DFT results

Calculations on Al1 As1 Ga1 In1 P2 [Cm, no. 8] with LAK yield a hole mass (harmonic mean over directions) of 0.279 m_e.

Calculations on Br2 Cl9 I1 Li12 [C2/m, no. 12] with LAK yield a hole mass (harmonic mean over directions) of 0.873 m_e.

Calculations on Al8 S2 Se3 Te3 [Pm, no. 6] with LDA yield a hole mass (harmonic mean over directions) of 0.331 m_e.

Calculations on Br12 Cs3 Pb4 Tl1 [Pm, no. 6] with PBE (remark: doubtful) yield a hole mass (harmonic mean over directions) of 3.102 m_e.

With PBEsol, we obtain for Al4 Ga5 In1 Sb10 [Pm, no. 6] (remark: doubtful: the gap is so narrow that the bands may be inverted) a hole mass (harmonic mean over directions) of 0.059 m_e.

With PBE+SOC, we obtain for ordered CuBr0.25Cl0.75 [P-43m, no. 215] a hole mass (harmonic mean over directions) of 0.802 m_e, a shear modulus (Hill average) of 11.40 GPa, a Young's modulus (Hill average) of 31.66 GPa, a highest zone-centre vibration of the computed cell of 219.2 cm⁻¹, an energy of mixing from CuCl and CuBr in the F-43m structure of 2.782 meV/atom and a Poisson's ratio (Hill average) of 0.388.

Calculations on Bi3 S3 Sb1 Te3 [Pm, no. 6] with GLLB-SC yield a hole mass (harmonic mean over directions) of 0.237 m_e.

Calculations on a 2D sheet of ordered W0.5Mo0.5Se2 [Cc, no. 9] (1 layer) with PBE+D3(BJ) yield a hole mass (harmonic mean over directions) of 0.546 m_e.

As measured, CdTe (F-43m) has a hole mass of 0.72 mₑ (of the heavy hole), a shear modulus of 14 GPa (polycrystal, 298 K), a Young's modulus of 38 GPa (polycrystal, 298 K), a C11 of 53.8 GPa (293 K), a C12 of 37 GPa (zincblende) and a C44 of 20.2 GPa (at room temperature, on a single crystal). Calculations on zincblende CdTe [F-43m, no. 216] with PBEsol+D3(BJ) yield a hole mass (harmonic mean over directions) of 0.156 m_e, a shear modulus (Hill average) of 12.40 GPa, a Young's modulus (Hill average) of 34.13 GPa, an elastic constant C11 of 55.50 GPa, an elastic constant C12 of 41.07 GPa and an elastic constant C44 of 17.82 GPa.

With PBE+D3(BJ), we obtain for a 2D sheet of ordered In0.5Ga0.5Se [Cm, no. 8] (1 layer) a hole mass (harmonic mean over directions) of 2.672 m_e.

With PBE, we obtain for Pb6 S1 Se2 Te3 [C2/m, no. 12] (remark: doubtful) a hole mass (harmonic mean over directions) of 0.108 m_e.

Calculations on a 2D sheet of CdI2-type PtO2 (1 layer) with r2SCAN+D3(BJ) (remark: doubtful) yield a hole mass (harmonic mean over directions) of 3.041 m_e.

Calculations on ordered In0.25Ga0.75Se [Cm, no. 8] with PBE+D3(BJ) yield a hole mass (harmonic mean over directions) of 0.173 m_e.

Calculations on Cd2 Mg1 S1 Te2 [Imm2, no. 44] with LAK (remark: doubtful) yield a hole mass (harmonic mean over directions) of 0.590 m_e.

Calculations on C1 O4 Si1 [P321, no. 150] with PBEsol yield a hole mass (harmonic mean over directions) of 1.730 m_e.

Calculations on Mo1 S3 Se1 W1 [Cm, no. 8] with LDA yield a hole mass (harmonic mean over directions) of 0.750 m_e.

Calculations on Cd1 Mg1 O4 Zn2 [Pm, no. 6] with LDA yield a hole mass (harmonic mean over directions) of 0.456 m_e.

With r2SCAN+rVV10, we obtain for a sheet of MoSSe [P63mc] (2 layers) a hole mass (harmonic mean over directions) of 1.095 m_e.

With PBE, we obtain for CsRbTiF6 [P3m1] (remark: doubtful) a hole mass (harmonic mean over directions) of 8.217 m_e.

Calculations on ordered SiSe1.5S0.5 [C2, no. 5] with GLLB-SC yield a hole mass (harmonic mean over directions) of 1.179 m_e.

Calculations on Ga2 In1 O6 Sc1 [Cm, no. 8] with PBE (remark: doubtful) yield a hole mass (harmonic mean over directions) of 1.216 m_e.

Calculations on a 2D sheet of In2 Mg1 Se4 [R-3m, no. 166] (1 layer) with r2SCAN yield a hole mass (harmonic mean over directions) of 1.151 m_e.

Calculations on a 2D sheet of Mo1 S1 Te1 [Cm, no. 8] (1 layer) with rVV10 (remark: doubtful) yield a hole mass (harmonic mean over directions) of 1.209 m_e.

Calculations on Ge2 Hf3 O16 Si2 Sn1 [P1, no. 1] with PBE (remark: doubtful) yield a hole mass (harmonic mean over directions) of 2.886 m_e.

With PBE, we obtain for Hf1 O6 Pb1 Sr1 Ti1 [I-4, no. 82] (remark: doubtful) a hole mass (harmonic mean over directions) of 1.305 m_e.

Calculations on ordered In0.8Ga0.2P [R3m, no. 160] with r2SCAN+D3(BJ)-ATM yield a hole mass (harmonic mean over directions) of 0.185 m_e.

Calculations on Al3 Ga3 P4 Sb2 [Cm, no. 8] with PBE+D3(BJ) (remark: doubtful) yield a hole mass (harmonic mean over directions) of 0.366 m_e.

Calculations on In3 S1 Se2 [Cm, no. 8] with PBE+D3(BJ) yield a hole mass (harmonic mean over directions) of 0.158 m_e.

Calculations on Bi2 Sb4 Se6 Te3 [C2/m, no. 12] with r2SCAN+D3(BJ) yield a hole mass (harmonic mean over directions) of 0.123 m_e.

Calculations on a sheet of Sn2S3Se [Pm] (3 layers) with PBE+D3(BJ) yield a hole mass (harmonic mean over directions) of 0.486 m_e.

Calculations on Bi4 S5 Sb4 Se1 Te6 [Pm, no. 6] with LDA yield a hole mass (harmonic mean over directions) of 0.211 m_e.

Calculations on a 2D sheet of tetradymite Bi2Te2S (1 layer) with LDA (VWN) yield a hole mass (harmonic mean over directions) of 0.344 m_e.